{"compound": "As3 Cs1 Cu2 Mg2", "space_group": "No. 47", "system": "at 1 GPa", "method": "r²SCAN", "mean atomic volume [Å³ per atom]": 22.8}
{"compound": "C1 Hf4 O1", "space_group": "No. 109", "method": "GGA-PBEsol", "formation energy from the elements [eV/atom]": -1.25}
{"compound": "rocksalt mercuric sulfide", "space_group": "No. 225", "method": "PET-MAD-S 1.6 (machine-learned potential)", "remark": "doubtful: it includes the strain energy of another functional's geometry", "formation energy from the elements [eV/atom]": -0.08, "lab value": "HgS (cinnabar, P3121): formation enthalpy -0.301 eV/atom (298 K)"}
{"compound": "As1 F1 Hf1 O4", "space_group": "No. 12", "method": "HSEsol", "theoretical VBM–CBM gap [eV]": 6.64}
{"compound": "C10H10Br6IN2P", "space_group": "C2/m", "system": "at 2 GPa", "method": "GW (G₀W₀@r2SCAN)", "theoretical VBM–CBM gap [eV]": 2.41}
{"compound": "Hg1 Ni1 Pt1 Ti1", "space_group": "No. 119", "method": "SevenNet-0 (machine-learned potential)", "remark": "doubtful: it relaxed to a cell whose proportions differ from the given one's by over 8%", "lowest zone-centre optic mode frequency (negative when imaginary) [cm-1]": 94.70}
{"compound": "Co1 Ir1 Nb1 Ru1", "space_group": "No. 216", "method": "PET-OMat-S (machine-learned potential)", "formation energy from the elements [eV/atom]": 0.11}
{"compound": "ordered Sn0.1Ge0.3Si0.6", "space_group": "No. 44", "system": "+2.25% shear strain between [001] and [010]", "method": "r²SCAN", "theoretical E_g^dir [eV]": 0.258}
{"compound": "Mg2SbPO6", "space_group": "Cmcm", "method": "HSE", "remark": "doubtful: it includes the strain energy of another functional's geometry", "formation energy from the elements [eV/atom]": -2.44}
{"compound": "SrPdPb3", "space_group": "I4mm", "system": "on the lattice of SrPdSn3", "method": "r²SCAN", "incompressibility [GPa]": 85}
{"compound": "SbPOCl8", "space_group": "Pnma", "system": "at 0.5 GPa", "method": "HSE06+D3(BJ)", "lowest zone-centre optic mode frequency (negative when imaginary) [cm-1]": 11.14}
{"compound": "Os4Rh5", "space_group": "I4/mmm", "system": "on the lattice of Os4Pt5", "method": "LDA (VWN)", "mean density of states in a window of roughly ±0.2 eV centred on E_F [states/eV per atom]": 0.902}
{"compound": "NaLiWO4", "space_group": "I-4", "method": "evGW0@r2SCAN", "theoretical VBM–CBM gap [eV]": 7.76}
{"compound": "Cd1 S1 Se1 Zn1", "space_group": "No. 160", "method": "PET-MAD-S 1.6 (machine-learned potential)", "mean atomic volume [Å³ per atom]": 24.0}
{"compound": "Ga1 Mg1 N3 Si1", "space_group": "No. 9", "system": "+2% biaxial strain in the (001) plane, other dimensions held", "method": "GGA-PBEsol", "effective mass of electrons [m0]": 0.29}
{"compound": "Co2 Ni1 W1", "space_group": "No. 123", "method": "r²SCAN", "formation energy from the elements [eV/atom]": 0.12}
{"compound": "F6 Rb3 Sb1", "space_group": "No. 146", "system": "+1% biaxial strain in the (0001) plane", "method": "r²SCAN", "remark": "doubtful", "effective mass of electrons [m0]": 1.22}
{"compound": "O1 V2", "space_group": "No. 164", "method": "mBEEF", "mean density of states in a window of roughly ±0.2 eV centred on E_F [states/eV per atom]": 0.652, "average Fermi velocity [10⁵ m/s]": 2.575}
{"compound": "Cu2 O5 Ru1", "space_group": "No. 107", "method": "PBEsol+DMFT", "largest long-lived d-shell local moment in the paramagnetic state [Bohr magnetons]": 0.837, "largest instantaneous d-shell moment m_inst [Bohr magnetons]": 1.507}
{"compound": "SrAu3Ga", "space_group": "P4/nmm", "method": "HSE", "mean atomic volume [Å³ per atom]": 22.6}
{"compound": "FeB (iron monoboride)", "space_group": "No. 63", "system": "+1.5% uniaxial strain along [010], other dimensions held", "method": "PBEsol+DMFT", "largest long-lived d-shell local moment in the paramagnetic state [Bohr magnetons]": 0.831, "largest instantaneous d-shell moment m_inst [Bohr magnetons]": 1.857, "quasiparticle mass enhancement factor m*/m_b": 2.386}
{"compound": "Ge1 Si1 Ti1 Zr3", "space_group": "No. 187", "method": "SCAN", "mean density of states in a window of roughly ±0.2 eV centred on E_F [states/eV per atom]": 0.271}
{"compound": "ordered Cd0.6Zn0.4Te", "space_group": "No. 8", "method": "HSE", "remark": "doubtful: the k-mesh, or the interpolation on it, may be too coarse", "theoretical E_g^dir [eV]": 1.711, "lab value": "Cd0.6Zn0.4Te (alloy, F-43m): band gap 1.84 eV (film, 4.5 K, exciton photoluminescence plus binding energy)"}
{"compound": "MgMnSn", "space_group": "P4/nmm", "system": "spins alternating (001) planes", "method": "v2-sregTM", "net magnetic moment μ [μ_B/atom]": 0.00}
{"compound": "C18H10Cl2O2Te2", "space_group": "P21/c", "method": "r2SCAN+D4", "reciprocal of the direction-averaged inverse hole effective mass [m0]": 3.017}
{"compound": "In7 Sn2", "space_group": "No. 162", "method": "DFT-LDA", "mean density of states in a window of roughly ±0.2 eV centred on E_F [states/eV per atom]": 0.542}
{"compound": "B1 Sn3 Ta5", "space_group": "No. 193", "method": "SevenNet-0 (machine-learned potential)", "C44 [GPa]": 24.29, "ν_H": 0.437, "longitudinal wave velocity of the polycrystalline aggregate [km s⁻¹]": 3.369, "aggregate shear-wave velocity V_S [km s⁻¹]": 1.124, "θ_D^el [K]": 145.4}
{"compound": "MnN (manganese mononitride)", "space_group": "No. 139", "method": "r²SCAN", "mean density of states in a window of roughly ±0.4 eV centred on E_F [states/eV per atom]": 0.301, "largest local magnetic moment (spin contribution) [Bohr magnetons]": 3.445, "lab value": "MnN (θ, tetragonally distorted rocksalt, I4/mmm): ordered moment 3.3 μB (for Mn, 298 K, neutron powder diffraction)"}
{"compound": "Co2 Fe3 Pt1", "space_group": "No. 164", "method": "r²SCAN", "ρ_calc [g/cm3]": 10.70, "average nearest-neighbor distance [Å]": 2.458, "cell parameter a [Å]": 4.120, "unit-cell parameter c [Å]": 5.073, "average of the 8 shortest interatomic distances from the Pt site [Å]": 2.566}
{"compound": "Al1 Ga1 In2 P3 Sb1", "space_group": "No. 6", "system": "+1.6% biaxial strain in the (001) plane", "method": "HSE", "cell parameter a [Å]": 7.273, "b lattice parameter [Å]": 4.205, "unit-cell parameter c [Å]": 7.138, "ρ_calc [g/cm3]": 4.378, "average nearest-neighbor distance [Å]": 2.462, "shortest center-to-vertex distance in the P coordination polyhedron [Å]": 2.379}
{"compound": "ordered Hf0.75Ti0.25O2", "space_group": "No. 115", "method": "SCAN", "remark": "doubtful", "reciprocal of the direction-averaged inverse hole effective mass [m0]": 1.224}
{"compound": "Sc2S3", "space_group": "Fddd", "system": "+2.4% biaxial strain in the (001) plane", "method": "HSE", "longest Sc bond length in the first coordination shell [Å]": 2.669, "lattice strain Δd/d_0 of the (001) planes [%]": -1.118}